First-principles data

[r2SCAN+rVV10] hexagonal MnNi6Ga in P-6m2, No. 187: electronic DOS in a window of about ±0.2 eV centered on the Fermi energy = 0.729 states/eV per atom, spin polarisation in the vicinity of the Fermi level = -47.89 %, maximum local spin moment = 3.660 μB
[AM05] delafossite CuGaO2 in R-3m, No. 166, +0.75% uniaxial strain along [11-20]: calculated minimum direct band gap = 1.605 eV; vs observed: unstrained CuGaO2 (Pna21): band gap = 1.47 eV (powder, diffuse reflectance absorption edge)
[HSE06 hybrid DFT] orthorhombic IrPtSi2 in Pmc2_1, No. 26: V/N = 14.5 Å^3/atom
[HSE06 hybrid DFT] cubic Rb3RhH6 in Fm-3m, No. 225, at 1.5 GPa: calculated energy band gap = 4.72 eV
[DFT (PBEsol)] Al2O3 in Pbca (remark: without LO-TO splitting): highest phonon wavenumber at q = 0 (without LO–TO splitting) = 832 cm-1; vs observed: Al2O3 (corundum, R-3c): highest zone-centre phonon = 751 cm⁻¹ (ceramic, Raman backscattering)
[PET-MAD-S 1.6 (machine-learned potential)] GeBi2Te4 in R-3m, R-3m order with 20% unlike pairs (remark: doubtful: it includes the strain energy of another functional's geometry): E_form = -0.19 eV per atom; vs observed: GeBi2Te4 (alloy, R-3m): formation enthalpy = -114 kJ/mol (quantitative DTA)
[PET-OMat-S (machine-learned potential)] orthorhombic Ag2NiCuAl6 in Amm2, No. 38: V/N = 15.4 Å^3/atom
[DFT-LDA] triclinic LiSn2Cl5 in P1, No. 1 (remark: doubtful: it includes the strain energy of another functional's geometry): E_form = -1.34 eV per atom
[r2SCAN meta-GGA] tetragonal Sr2IrO4 in P4/mmm, No. 123: net magnetic moment μ = 0.00 Bohr magnetons per atom; vs observed: Sr2IrO4 (I41/acd): saturation moment per atom = 0.0071 μB (polycrystal, 5 K, weak ferromagnet, moment at 70 kOe, vibrating sample magnetometer)
[mBEEF] tetragonal Nb2Rh2In in I4/mmm, No. 139 (remark: doubtful: it includes the strain energy of another functional's geometry): E_form = -0.41 eV per atom
[DD-RSH-CAM] B2PAs in I-42d: calculated minimum direct band gap = 2.026 eV
[mBEEF] monoclinic Fe3Co2Ni7 in C2, No. 5, +2% biaxial strain in the (001) plane, other dimensions held: electronic DOS in a window of about ±0.4 eV centered on the Fermi energy = 0.541 states/eV per atom, spin polarisation in the vicinity of the Fermi level = -46.06 %, maximum local spin moment = 3.096 μB
[r2SCAN meta-GGA] trigonal NaCuCdS2 in P3m1, No. 156, at 6 GPa: calculated minimum direct band gap = 0.732 eV
[HSE06 hybrid DFT] trigonal Au5Ag4Sb in P3m1, No. 156, at 8 GPa: calculated energy band gap = 0.00 eV
[r2SCAN meta-GGA] HfCoSi in Pnma, +1.2% biaxial strain in the (001) plane: longest center-to-vertex distance in the Hf coordination polyhedron = 3.335 angstrom, lattice strain perpendicular to the (001) planes = -1.029 %
[DFT (PBEsol)] orthorhombic Sc6S2OSe6 in Imm2, No. 44 (remark: doubtful): hole conductivity effective mass (directional harmonic mean) = 3.902 m_0